Calculated properties

[SevenNet-l3i5 (machine-learned potential)] YNiMnZn (R3m) (remark: doubtful: it relaxed to a cell whose proportions differ from the given one's by over 8%): bulk elastic modulus = 90 GPa
[r2SCAN+SOC] Al3InAs2Sb2 (R3m, no. 160), biaxial ε_∥ = +1.5%, (0001) plane: cell volume per atom = 28 A^3/atom
[MACE-MPA-0 (machine-learned potential)] SnAg2H6 (P-3m1, no. 164): lowest ω_opt(Γ) (< 0 if imaginary) = -128.4 cm-1
[PBEsol] GaAs (gallium arsenide) (P4_2/mnm, no. 136), biaxial ε_∥ = +2.4%, (001) plane (remark: without LO-TO splitting): maximum zone-center phonon frequency (no LO-TO splitting) = 272 cm-1; vs observed: unstrained GaAs (F-43m): highest zone-centre phonon = 269.1 cm⁻¹ (polycrystal, 295 K, micro-Raman)
[PET-MAD-S 1.6 (machine-learned potential)] CdHg2STe2 (Cm, no. 8): bulk elastic modulus = 43 GPa
[MACE-MPA-0+D3(BJ) (machine-learned potential)] NbTaRb2S6 (Imm2, no. 44) (remark: doubtful: it relaxed to a cell whose proportions differ from the given one's by over 8%): largest normal-mode wavenumber at the simulation cell's Brillouin-zone center = 467.1 cm-1, E_mix (ref. RbNbS3 and RbTaS3, both Amm2) = 5.329 meV/atom
[LDA] IrSr2 (Fm-3m, no. 225): cell volume per atom = 29 A^3/atom
[PBEsol+U] CuLi4NI2 (Immm, no. 71): lowest ω_opt(Γ) (< 0 if imaginary) = 55.63 cm-1
[vdW-DF-cx] ZrLaSbO6 (P312, no. 149): cell volume per atom = 15 A^3/atom
[PBEsol+U] ZnLi2GeTe4 (I-42m, no. 121): calculated energy band gap = 0.4 eV
[r2SCAN+SOC] SnZr4PN2 (P-6m2, no. 187): cell volume per atom = 16 A^3/atom
[r2SCAN] Mo2WV2 (R-3m, no. 166): intrinsic resistivity at 300 K = 7 μΩ cm
[r2SCAN] CrMoVW (P4mm, no. 99): average DOS within approximately ±0.4 eV of the Fermi level = 0.545 states/eV per atom, largest normal-mode wavenumber at the simulation cell's Brillouin-zone center = 338.2 cm-1, E_mix (ref. WMo2Cr and WV2Cr, both P4mm) = -46.98 meV/atom
[r2SCAN] Ti2Nb (Fd-3m, no. 227): spin polarization ratio near the Fermi energy = -3.69 %, max. atomic spin moment m_s = 0.805 Bohr magnetons, Drude plasma energy ħω_p averaged over directions = 3.444 eV, directionally averaged resistivity–mean free path product = 12.57 10⁻¹⁶ Ω m²
[GW (G₀W₀@HSE06)] SrBi2O4 (R-3m): calculated energy band gap = 3.6 eV
[PET-OMat-S (machine-learned potential)] La6CuAuGa4 (I4/mmm): transverse elastic wave velocity in the polycrystal = 1.767 km s⁻¹, Debye temperature from elastic constants = 197.3 K
[PBEsol+SOC] V3GaO8 (Cm), -2.4% uniaxial strain along [010]: max. atomic spin moment m_s = 0.879 Bohr magnetons, maximum absolute local orbital moment = 0.018 Bohr magnetons
[r2SCAN] GaFe5 (Cmmm, no. 65): longest Ga–neighbour distance in the first coordination sphere = 3.066 angstrom
[PBEsol] VMgGe (P4/nmm, no. 129), pressure: 2 GPa: average DOS within approximately ±0.2 eV of the Fermi level = 0.519 states/eV per atom
[HSE06] Ga2CuIr2VTi2 (P-4m2, no. 115): average DOS within approximately ±0.2 eV of the Fermi level = 0.166 states/eV per atom, spin polarization ratio near the Fermi energy = 46.36 %, max. atomic spin moment m_s = 2.342 Bohr magnetons
[HSE06] PbIn4P4Se (R3m) (remark: without LO-TO splitting): maximum zone-center phonon frequency (no LO-TO splitting) = 316 cm-1
[PBEsol+SOC] AlCo2Ta (Fm-3m, no. 225), under uniaxial strain of -2.25% in the [110] direction, other dimensions fixed: net magnetization = 0.5 Bohr magnetons per atom; vs observed: unstrained AlCo2Ta (Fm-3m): saturation moment per atom = 0.375 μB
[r2SCAN] Al2GaN3 (P3m1, no. 156), pressure: 3 GPa: cell volume per atom = 11 A^3/atom
[HSE06] MgSnO3 (magnesium metastannate) (P2_1/m, no. 11): shortest Sn–X distance (X in the first shell) = 2.000 angstrom, longest Sn–neighbour distance in the first coordination sphere = 2.171 angstrom